First-principles data

Ru7Pt (space group Fmm2) by GFN1-xTB (tight binding) -> average volume per atom 14.5 Å^3/atom
barium arsenide (space group No. 164) by N12 -> average volume per atom 36.7 Å^3/atom
SnGe7Si4 (space group P1), +1.6% biaxial strain in the (001) plane by HISS+SOC -> average volume per atom 22.9 Å^3/atom
dicobalt nitride (space group No. 58), +1.6% (001) biaxial strain by PET-OMAD-S (machine-learned potential) -> average volume per atom 8.9 Å^3/atom; vs observed: unstrained Co2N (Pnnm): volume 9.52 Å³/atom (diffraction)
Mo3RhAl4 (space group No. 65) by r2SCAN -> average volume per atom 14.7 Å^3/atom
Zn2SO (space group P-4m2) by r2SCAN -> average volume per atom 15.3 Å^3/atom
MoPd8 (space group No. 139) by HSE06 -> average volume per atom 14.8 Å^3/atom
Au2SnSb (space group R-3m), +0.75% biaxial strain in the (11-20) plane by PBEsol -> average volume per atom 22.7 Å^3/atom
Hg2Zn3CdSe6 (space group P1) by r2SCAN -> average volume per atom 25.8 Å^3/atom
Na2TlBiI4Br2 (space group No. 1) by PBEsol -> average volume per atom 38.2 Å^3/atom
BeHF (space group No. 24), -1% (100) biaxial strain by PET-MAD-S 1.6 (machine-learned potential) -> average volume per atom 10.3 Å^3/atom
Sn2SiC (space group P3m1), +1% uniaxial strain along [0001] by PET-OMat-S (machine-learned potential) -> average volume per atom 22.1 Å^3/atom
HfZr2Ru3 (space group No. 123), -4.5% [001] uniaxial strain by HSE06 -> average volume per atom 16.6 Å^3/atom
TaV2N (space group No. 12) by vdW-DF3-opt1 -> average volume per atom 12.2 Å^3/atom
BaPbSO6 (space group No. 149) by LDA -> average volume per atom 14.1 Å^3/atom
BaSrAsI (space group No. 160) by r2SCAN+SOC -> average volume per atom 39.1 Å^3/atom
CaCu2In (space group No. 225) by r2SCAN-L -> average volume per atom 18.6 Å^3/atom
Ti2NiPd2 (space group No. 8) by PBEsol -> average volume per atom 14.1 Å^3/atom
Hf2Ni2AlSb (space group I-42d) by HSE06 -> average volume per atom 17.8 Å^3/atom
TiNb2Al9 (space group No. 69), at 7.5 GPa by PET-OMat-S (machine-learned potential) -> average volume per atom 15.1 Å^3/atom
γ''-NbNi3 (space group No. 139) by vdW-DF-cx -> average volume per atom 11.9 Å^3/atom; vs observed: volume 12.14 Å³/atom (diffraction)
MgPt6Si (space group No. 123) by MACE-MPA-0 (machine-learned potential) -> average volume per atom 15.1 Å^3/atom
Sc3ZrO (space group Pm-3m) by PBEsol -> average volume per atom 17.8 Å^3/atom
NiSnGe (space group F-43m) by r2SCAN+rVV10 -> average volume per atom 17.5 Å^3/atom
W2Si3C5 (space group No. 160) by PET-OMAD-S (machine-learned potential) -> average volume per atom 11.2 Å^3/atom
Fr2AgAsCl6 (space group No. 225), -2.4% (001) biaxial strain by r2SCAN+rVV10 -> average volume per atom 27.4 Å^3/atom
IrPdO4 (space group No. 65) by r2SCAN -> average volume per atom 10.8 Å^3/atom
In4NP3 (space group No. 38) by PET-MAD-S 1.6 (machine-learned potential) -> average volume per atom 22.9 Å^3/atom
RbAu3Si (space group No. 160) by optB88-vdW -> average volume per atom 23.8 Å^3/atom
Hg2Zn6S5Se3 (space group No. 156) by PBEsol -> average volume per atom 21.8 Å^3/atom
Al2STe2 (space group No. 44) by PBEsol -> average volume per atom 28.3 Å^3/atom
beta-beryllium oxide, +4.5% [100] uniaxial strain by Tersoff (force field) -> average volume per atom 8.2 Å^3/atom; vs observed: unstrained BeO (P42/mnm): volume 6.97 Å³/atom (diffraction)